Formula & Space group & Case & Method & Remark & V/N [Å^3/atom] & expt. \\
\hline
Ba1 Pb1 Te2 & No. 166 & - & rMS-RPBEl & - & 40.0 & - \\
Cr1 N3 W1 Zr1 & No. 156 & - & r2SCAN & - & 10.2 & - \\
Co1 La1 Y1 & No. 71 & -0.8% uniaxial strain along [100] & r2SCAN & - & 26.0 & - \\
Au1 F3 & No. 166 & - & r2SCAN & - & 17.8 & - \\
Cu1 S7 Sn1 Y3 & No. 173 & +1% biaxial strain in the (0001) plane & PET-MAD-S 1.6+D3(BJ) (machine-learned potential) & - & 21.1 & - \\
Ga1 Ni1 Sn1 & No. 216 & - & MS-B86bl & - & 17.2 & - \\
half-Heusler TiIrAs & No. 216 & - & LDA & - & 16.5 & - \\
Ag1 Ga2 Sc3 & No. 123 & - & optB88-vdW & - & 19.3 & - \\
Ge2 Ru3 & No. 164 & - & r2SCAN & - & 15.0 & - \\
I8 Li2 Sc1 Y1 & No. 12 & - & HSE06+D3 & - & 37.0 & - \\
rock-salt BaTe & Fm-3m & - & PBEsol0 & - & 41.9 & volume 42.62 Å³/atom (diffraction) \\
Mo2 O6 Ti1 V1 & No. 146 & +3.6% biaxial strain in the (0001) plane & PBEsol & doubtful: it relaxed to a cell whose proportions differ from the given one's by over 8% & 10.5 & - \\
Hg1 Ni2 Sc3 & No. 123 & - & r2SCAN & - & 17.5 & - \\
F1 H3 K2 Mg1 & No. 71 & at 1.5 GPa & PET-MAD-S 1.6+D3(BJ) (machine-learned potential) & - & 14.4 & - \\
As2 Si2 Ta1 V1 & No. 99 & - & AM05 & - & 14.8 & - \\
F1 H3 K4 & No. 139 & at 6 GPa & PET-MAD-S 1.6 (machine-learned potential) & - & 17.1 & - \\
Cd1 Pd3 & No. 166 & - & optPBE-vdW & - & 16.5 & - \\
Br6 Cs1 W1 & No. 166 & +3% biaxial strain in the (0001) plane & r2SCAN+SOC & - & 36.9 & - \\
Ti1 Zn1 & No. 65 & - & TM & - & 15.0 & - \\
Ca3 Cd2 P4 & No. 12 & - & LDA & - & 21.0 & - \\
Ge5 S4 Se1 & No. 166 & - & PBEsol & - & 19.5 & - \\
Cd1 Hg1 Se1 Te1 & No. 6 & +1.6% uniaxial strain along [001] & N12 & - & 32.1 & - \\
Sc1 Ti5 W2 Zn4 & No. 139 & - & PBEsol & - & 15.7 & - \\
Bi2 Cs1 Na5 & No. 156 & - & r2SCAN & - & 37.4 & - \\
Nb2Ag & C2/m & - & HSE06 & - & 17.6 & - \\
Ag1 Au1 In1 Y1 & No. 216 & - & PET-OMAD-S (machine-learned potential) & - & 20.3 & - \\
S1 Te2 Zn3 & No. 44 & - & r2SCAN+rVV10 & - & 24.9 & - \\
Fe8Co2GaSn & I4/mmm & - & HSE06 & doubtful: it relaxed to a cell whose proportions differ from the given one's by over 8% & 13.4 & - \\
O4 Si1 Sn1 & No. 82 & - & mBEEF & - & 18.1 & - \\
CuSc2ZrO & P4/mmm & - & HISS & - & 16.3 & - \\
As1 In1 Ni1 & No. 129 & - & PBEsol & - & 17.2 & - \\
Al4 N1 P3 & No. 160 & - & PET-MAD-S 1.6 (machine-learned potential) & - & 17.8 & - \\